Benchmark for Ca3Ge2As4 (P21/c)

Volume
- calculated, r2SCAN+rVV10: 24.27 Å³/atom
- calculated, r²SCAN: 24.61 Å³/atom
- experiment: 24.41 Å³/atom (diffraction)